Simulation summary

compound, space group, system, functional, remark, computed VBM–CBM gap [eV], experimental value
Ti3MoGe2, No. 123, -, BLYP+SOC, -, 0.00, -
Ca4TaNbN6, C2, -, HISS, -, 2.38, -
TaNbCo2Si2, No. 115, under biaxial strain of -1.5% in the (001) plane, DD-r²SCANH+SOC, "doubtful: the step to a band edge, which was taken from another method's bands, may not hold here", 1.35, -
Ruddlesden-Popper strontium orthotitanate, -, [001]–[110] shear strain: +0.75%, HSE06, -, 3.49, "Sr2TiO4 (I4/mmm): optical gap 3.46 eV (from a Tauc plot for an indirect gap, at an unstated temperature, by diffuse reflectance, on a powder)"
PdPt5Ag2, No. 71, "+1.6% uniaxial deformation along [001], cell otherwise fixed", PBEsol, -, 0.00, -
Tl2NiBr5, I4mm, -, PBE0, "doubtful: the step to a band edge, which was taken from another method's bands, may not hold here", 1.47, -
Ga3Al2As4Sb, No. 160, -, TM, -, 0.19, -
CaLiYIn, No. 216, -, BEEF-vdW, -, 0.00, -
Sr2YAgSe4, No. 10, at 8 GPa, GW (G0W0@HSE06), -, 1.65, -
HfZrS4, No. 12, -3% uniaxial strain parallel to [010], HSE12s, -, 1.40, -
Cs4KRb3Te4, P-43m, -, r2SCAN, -, 2.20, -
Cs2AcLaTeS3, Pm, -, SCAN+rVV10, -, 2.19, -